First-principles data

Task: estimate the r²SCAN result for La2Cu4InGa3 intermetallic (P-4m2).
Answer: K0 90 GPa

Q: What does r2SCAN+U+rVV10 give for PbCdMnCl6 (lead cadmium manganese chloride) (P-31c)?
A: The absolute value of the spin moment μS at the Mn site (SOC included) is 4.49 Bohr magnetons.

Task: estimate the r2SCAN+U+rVV10 result for Cl1 Cr1 O1 (Pmmn).
Answer: K0 50 GPa
Experiment gives it a bulk modulus of 29 GPa (orthorhombic FeOCl-type layered ambient phase, single crystal, single-crystal x-ray diffraction in diamond anvil cell).

Task: estimate the r²SCAN result for CaIrZnGa intermetallic (C2/m).
Answer: product of resistivity and electron mean free path along the least favourable axis 40.9 ×10⁻¹⁶ Ω m²

Q: What does r²SCAN give for Y2InC (P63/mmc)?
A: The color coordinate L* is 73, the a* value is 0.00, the CIELAB yellow-blue coordinate b* is 10 and the CIE 1976 a,b chroma is 10.

Q: What does r²SCAN give for Mg1 P4 Si2 Sr1 (I-4)?
A: The density of states effective mass for electrons is 1.3 m0, the effective density of states at the conduction band edge at 300 K is 3.6e+19 cm^-3, the gap to the next-higher conduction band is 0.55 eV, the mh* is 0.82 m0, the hole DOS mass mdh is 0.96 m0 and the VB effective density of states at 300 K is 2.4e+19 cm^-3.

Q: What does r²SCAN give for Ti5Bi2 intermetallic (C2/m)?
A: The plasma energy is 1.65 eV, the square root of the mean-square Fermi velocity is 1.53 ×10⁵ m/s, the product of resistivity and mean free path is 30.3 ×10⁻¹⁶ Ω m², the minimum plasma frequency is 1.48 eV, the maximum plasma frequency is 1.86 eV and the figure of merit ρλ along the optimal transport axis is 23.8 ×10⁻¹⁶ Ω m².

Q: What does r2SCAN+rVV10 shifted to the HSE06 gap give for Li2CaNpTe4 (lithium calcium neptunium telluride) (P2/m)?
A: The principal refractive index at 589 nm (26° from a) is 2.74, the refractive index along the b axis at 589 nm is 2.84 and the refractive index n for 589 nm light polarised at 45° to the c axis is 2.86.

Q: What does r²SCAN give for Y2Pt9Bi intermetallic (P4/mmm)?
A: The 450 nm reflectance is 61 %, the 550 nm reflectance is 54 %, the 633 nm reflectance is 54 % and the 650 nm reflectance is 54 %.

Q: What does r2SCAN+rVV10 give for LiTlPbI4 (lithium thallium lead iodide) (P2_1/m)?
A: The E_f is -0.87 eV per atom.

Task: estimate the r2SCAN+rVV10 shifted to the HSE06 gap result for Ca3DyAs3 (calcium dysprosium arsenide) (Cc).
Answer: long-wavelength index of refraction 3.15, high-frequency dielectric constant ε∞ 9.92, refractive index at 589 nm 4.12, birefringence in the long-wavelength limit 0.046, birefringence at 589 nm 0.344 and absorption threshold for vertical transitions at α = 1 μm⁻¹ 1.68 eV

Task: estimate the r²SCAN result for ZrNbSi (zirconium niobium silicide) (P4/nmm).
Answer: calculated E_gap 0.00 eV